DFT results

Experimentally, unstrained GaTe (monoclinic, C2/m) has a density of 5.44 g/cm³. r2SCAN gives rock-salt GaTe in No. 225 (-1% uniaxial deformation along [111]) a cell length a of 5.854 Å, a calculated density of 6.535 g/cm^3, a mean distance to the closest neighbouring atom of 2.927 Å, a minimum first-shell coordination distance d<sub>min</sub> of Ga of 2.927 Å, a maximum distance from Ga to its first-shell neighbors of 2.927 Å and a mean transverse normal strain of 0.324 %.
As measured, SnS (Pnma) has a = 11.32, b = 4.05, c = 4.242 Å (diffraction, on the paper's own axes). As measured, unstrained SnS (herzenbergite, Pnma) has a density of 5.22 g/cm³. r2SCAN predicts that alpha-SnS (-2% uniaxial deformation along [001]) has a cell length a of 11.45 Å, a b of 3.985 Å, a length of lattice vector c of 4.459 Å, a calculated density of 4.922 g/cm^3, a mean distance to the closest neighbouring atom of 2.627 Å and a minimum first-shell coordination distance d<sub>min</sub> of S of 2.627 Å.
r²SCAN+rVV10 gives GaSb<sub>3</sub>STe<sub>5</sub> in No. 160 (external pressure of 1 GPa) a cell length a of 4.127 Å, a length of lattice vector c of 58.75 Å, a calculated density of 6.353 g/cm^3, a mean distance to the closest neighbouring atom of 2.883 Å, a minimum first-shell coordination distance d<sub>min</sub> of Te of 2.751 Å and a maximum distance from Te to its first-shell neighbors of 3.166 Å.
When RuGa2 (orthorhombic TiSi2 type, Fddd) is measured, a = 8.19, c = 8.712 Å (ceramic, powder XRD, on the paper's own axes). HSE06 gives RuGa<sub>2</sub> in No. 70 (external pressure of 1.5 GPa) a cell length a of 4.711 Å, a b of 8.138 Å, a length of lattice vector c of 8.660 Å, a calculated density of 9.624 g/cm^3, a mean distance to the closest neighbouring atom of 2.549 Å and a minimum first-shell coordination distance d<sub>min</sub> of Ru of 2.549 Å.
r²SCAN+D3(BJ) gives Ti<sub>3</sub>S<sub>3</sub>Se<sub>2</sub>Te in No. 146 (+2.4% uniaxial deformation along [0001]) a cell length a of 6.056 Å, a length of lattice vector c of 18.66 Å, a calculated density of 4.414 g/cm^3, a mean distance to the closest neighbouring atom of 2.476 Å, a minimum first-shell coordination distance d<sub>min</sub> of Ti of 2.395 Å and a maximum distance from Ti to its first-shell neighbors of 2.775 Å.
r2SCAN gives Ca<sub>2</sub>PF in No. 59 a cell length a of 3.885 Å, a b of 4.277 Å, a length of lattice vector c of 10.21 Å, a calculated density of 2.548 g/cm^3, a mean distance to the closest neighbouring atom of 2.611 Å and a mean nearest-neighbour (NN) distance of phosphorus for a coordination number of 7 of 2.938 Å.
r2SCAN predicts that CdSiN<sub>2</sub> in No. 122 (external pressure of 20 GPa) has a cell length a of 4.700 Å, a length of lattice vector c of 7.805 Å, a calculated density of 6.491 g/cm^3, a mean distance to the closest neighbouring atom of 1.831 Å, a minimum first-shell coordination distance d<sub>min</sub> of N of 1.705 Å and a maximum distance from N to its first-shell neighbors of 1.705 Å.
When unstrained Ba2GeO4 (orthorhombic, Pnma) is measured, the density is 5.71 g/cm³. HSE06 predicts that Ba<sub>2</sub>GeO<sub>4</sub> in No. 139 (+2% uniaxial deformation along [001]) has a cell length a of 3.963 Å, a length of lattice vector c of 13.30 Å, a calculated density of 6.540 g/cm^3, a mean distance to the closest neighbouring atom of 2.150 Å, a minimum first-shell coordination distance d<sub>min</sub> of O of 1.874 Å and a maximum distance from O to its first-shell neighbors of 1.982 Å.
r2SCAN gives BeMg<sub>3</sub>Se<sub>2</sub>Te<sub>2</sub> in No. 25 a cell length a of 4.191 Å, a b of 4.233 Å, a length of lattice vector c of 12.25 Å, a calculated density of 3.783 g/cm^3 and a mean distance to the closest neighbouring atom of 2.562 Å.
r2SCAN gives Ba2AlNbO6 in Fm-3m (at 1.5 GPa) a cell length a of 7.954 Å, a calculated density of 6.476 g/cm^3, a mean distance to the closest neighbouring atom of 2.141 Å, a minimum first-shell coordination distance d<sub>min</sub> of Al of 1.967 Å, a maximum distance from Al to its first-shell neighbors of 1.967 Å and a volume strain ε<sub>V</sub> of -0.831 %.
r2SCAN predicts that CuHg2GaSe4 in I-42m has a cell length a of 5.826 Å, a length of lattice vector c of 12.00 Å, a calculated density of 6.934 g/cm^3 and a mean distance to the closest neighbouring atom of 2.491 Å.
r2SCAN predicts that Sc<sub>2</sub>Co<sub>3</sub>Ga in No. 166 (external pressure of 2.5 GPa) has a cell length a of 4.978 Å, a length of lattice vector c of 11.44 Å, a calculated density of 6.827 g/cm^3, a mean distance to the closest neighbouring atom of 2.520 Å, a minimum first-shell coordination distance d<sub>min</sub> of Ga of 2.388 Å and a maximum distance from Ga to its first-shell neighbors of 2.388 Å.
r2SCAN gives B<sub>5</sub>N<sub>2</sub>P<sub>2</sub>As in No. 119 (external pressure of 5 GPa) a cell length a of 2.983 Å, a length of lattice vector c of 21.16 Å, a calculated density of 3.861 g/cm^3, a mean distance to the closest neighbouring atom of 1.789 Å, a minimum first-shell coordination distance d<sub>min</sub> of B of 1.710 Å and a maximum distance from B to its first-shell neighbors of 1.898 Å.
r2SCAN predicts that CaAuF<sub>5</sub> in No. 2 (-1% (001) biaxial strain) has a cell length a of 4.246 Å, a length of lattice vector c of 5.987 Å, a calculated density of 4.705 g/cm^3, a mean distance to the closest neighbouring atom of 1.984 Å, a minimum first-shell coordination distance d<sub>min</sub> of F of 1.925 Å and a maximum distance from F to its first-shell neighbors of 2.123 Å.
Experiment gives KCu4S3 (P4/mmm) a = 3.899 Å and a density of 4.565 g/cm³ (tetragonal, X-ray density). PBEsol predicts that KCu<sub>4</sub>S<sub>3</sub> in No. 123 has a cell length a of 3.815 Å, a length of lattice vector c of 9.193 Å, a calculated density of 4.833 g/cm^3 and a mean distance to the closest neighbouring atom of 2.423 Å.
HSE06 gives Hf<sub>2</sub>SnPtS<sub>8</sub> in No. 12 a cell length a of 12.25 Å, a b of 7.299 Å, a length of lattice vector c of 7.247 Å, a calculated density of 5.686 g/cm^3, a mean distance to the closest neighbouring atom of 2.458 Å and a ∠(a, c) of the conventional cell of 123.3 °.
r2SCAN predicts that Co<sub>2</sub>PtPdSi<sub>2</sub> in No. 99 has a cell length a of 3.558 Å, a length of lattice vector c of 5.942 Å, a calculated density of 10.50 g/cm^3, a mean distance to the closest neighbouring atom of 2.294 Å, a minimum first-shell coordination distance d<sub>min</sub> of Pd of 2.367 Å and a maximum distance from Pd to its first-shell neighbors of 2.970 Å.
r²SCAN+rVV10 predicts that W<sub>2</sub>TiMoTe<sub>8</sub> in No. 25 has a cell length a of 3.574 Å, a b of 14.05 Å, a length of lattice vector c of 6.230 Å, a calculated density of 8.136 g/cm^3 and a mean distance to the closest neighbouring atom of 2.729 Å.
r2SCAN gives tetragonal double perovskite Sr2CdWO6 in I4/m (at 6 GPa) a cell length a of 5.631 Å, a length of lattice vector c of 8.259 Å, a calculated density of 7.196 g/cm^3, a mean distance to the closest neighbouring atom of 2.063 Å and an average of the 12 shortest interatomic distances from the Sr site of 2.872 Å.
r2SCAN gives NaBiSSe in No. 160 a cell length a of 4.120 Å, a length of lattice vector c of 20.71 Å, a calculated density of 5.612 g/cm^3 and a mean distance to the closest neighbouring atom of 2.894 Å.
r2SCAN gives Sc<sub>3</sub>Pd<sub>2</sub>Zn<sub>3</sub> in No. 189 (remark: doubtful: the k-mesh, or the interpolation on it, may be too coarse) a cell length a of 6.947 Å and a length of lattice vector c of 3.441 Å.
r2SCAN predicts that SnZrSi<sub>2</sub>O<sub>7</sub> in No. 5 has a cell length a of 7.020 Å, a b of 8.729 Å, a length of lattice vector c of 4.664 Å, a calculated density of 4.466 g/cm^3, a mean distance to the closest neighbouring atom of 1.724 Å and a ∠(a, c) of the conventional cell of 100.3 °.
Experimentally, TaCo2 (α, MgZn2 type, P63/mmc) has a density of 12.73 g/cm³ (X-ray density, X-ray diffraction). PBEsol gives TaCo<sub>2</sub> in No. 2 a cell length a of 3.731 Å, a b of 4.432 Å, a length of lattice vector c of 5.106 Å, a calculated density of 13.38 g/cm^3, a mean distance to the closest neighbouring atom of 2.508 Å and a mean nearest-neighbour (NN) distance of cobalt for a coordination number of 12 of 2.593 Å.
r2SCAN gives Ba<sub>2</sub>RuZnO<sub>6</sub> in No. 225 (-1% uniaxial deformation along [111]) (remark: not the ground state) a cell length a of 8.055 Å, a calculated density of 6.827 g/cm^3, a mean distance to the closest neighbouring atom of 2.125 Å, a minimum first-shell coordination distance d<sub>min</sub> of O of 1.926 Å, a maximum distance from O to its first-shell neighbors of 2.101 Å and a mean transverse normal strain of 0.256 %.